TaCl4 (C2/m)
functional: r2SCAN-L
volume: 26 Å³/atom
measured: volume 24.57 Å³/atom (diffraction)

Tl3VS4 (I-43m)
functional: rev-vdW-DF2
volume: 27 Å³/atom
measured: volume 26.41 Å³/atom (diffraction)